First-principles data

Formula, Symmetry, experiment, Functional, Cell volume per atom [Å³/atom]
HfSnS3Se, P3m1, -, rev-vdW-DF2, 23.2
cubic perovskite SZO, -, SrZrO3 (Pnma): volume = 13.79 Å³/atom (diffraction), LAK, 14.6